{"formula": "Hf₃BN₂", "sg": "Immm, orthorhombic", "case": "(010) surface", "xc": "the study of adsorption in HSE06+D4 (starting from r2SCAN's structures)", "HSE06-D4 E_ad of H [eV]": -0.61}
{"formula": "ZrP", "sg": "Fm-3m", "observed": "volume 18.30 Å³/atom (diffraction)", "xc": "r2SCAN+rVV10", "mean atomic volume [Å3/atom]": 18.4}
{"formula": "wurtzite InP", "case": "vanadium-on-In substitution", "xc": "r2SCAN, against HSE06's band edges", "donor energy level below the bottom of the conduction band [eV]": 1.38, "distance of the deepest charge transition level from the closer band edge [eV]": 0.03}
{"formula": "ThPdSi", "sg": "I4₁md, tetragonal", "xc": "r2SCAN meta-GGA", "formation enthalpy [eV/atom]": -0.98}